Calculated properties

LAK predicts that Ti2CGe MAX phase in P63/mmc (remark: doubtful) has a density of states within about 0.2 eV of the Fermi level of 0.384 states/eV per atom.

PET-OMAD-S (machine-learned potential) predicts that intermetallic ZrCd2 in I4/mmm, No. 139 (+3% biaxial strain in the (001) plane, other dimensions held) (remark: without LO-TO splitting) has a highest zone-center phonon of 146 cm-1.

PET-OMat-S (machine-learned potential) predicts that LiRuCd2 in Fm-3m (on the lattice of LiRuIn2) has a lowest optical phonon at the zone centre (negative if imaginary) of 124.7 cm⁻¹.

DFT-PBEsol predicts that Nb2WTaO8 in Pmmm has a density of 8.165 g/cm³, a mean distance to the nearest neighbour of 2.002 Å, a lattice constant a of 2.821 Å, a lattice constant b of 6.980 Å, a lattice constant c of 7.008 Å and a mean distance from the Ta site to its 6 nearest neighbours of 2.042 Å.

PBE+U predicts that intermetallic TmGd2Ag3Ga8 in Immm, No. 71 has a lattice constant a of 4.355 Å, a lattice constant b of 9.575 Å and a lattice constant c of 13.04 Å.

DFT-PBEsol gives Cu3TaSe3S in R3m, No. 160 (+1% biaxial strain in the (11-20) plane) a lattice constant c of 9.899 Å, a density of 6.108 g/cm³, a mean distance to the nearest neighbour of 2.356 Å, a shortest distance from S to its first shell of neighbours of 2.304 Å, a longest distance from S to its first shell of neighbours of 2.311 Å and a strain normal to the (11-20) plane of -0.628 %.

DFT-PBEsol predicts that ordered Mg1.5Zn1.5WN4 in Pm, No. 6 (+1.5% biaxial strain in the (001) plane) has an electron effective mass of 1.19 m_e.

GW (G₀W₀@LDA) predicts that MoSeTe in P-6m2, No. 187 (remark: doubtful) has a calculated band gap of 0.85 eV.

DFT (r2SCAN) gives MgAl2SiO6 in P-3m1, No. 164 (-3% biaxial strain in the (0001) plane) an electron effective mass of 0.49 m_e.

rSCAN gives SnO2 in P3121 a calculated smallest direct gap of 2.353 eV. Experimentally, SnO2 (P42/mnm) has a band gap of 3.6 eV (300 K, optical).

PET-OMat-S (machine-learned potential) gives scandium vanadium aluminum arsenide (ScVAlAs) in Pm, No. 6 a shear modulus (Hill average) of 46.47 GPa and a Young's modulus (Hill average) of 120.2 GPa.

DFT-PBEsol predicts that lead germanide (PbGe) in F-43m, No. 216 has a density of states within about 0.2 eV of the Fermi level of 0.177 states/eV per atom and a mean Fermi velocity of 8.219 10⁵ m/s.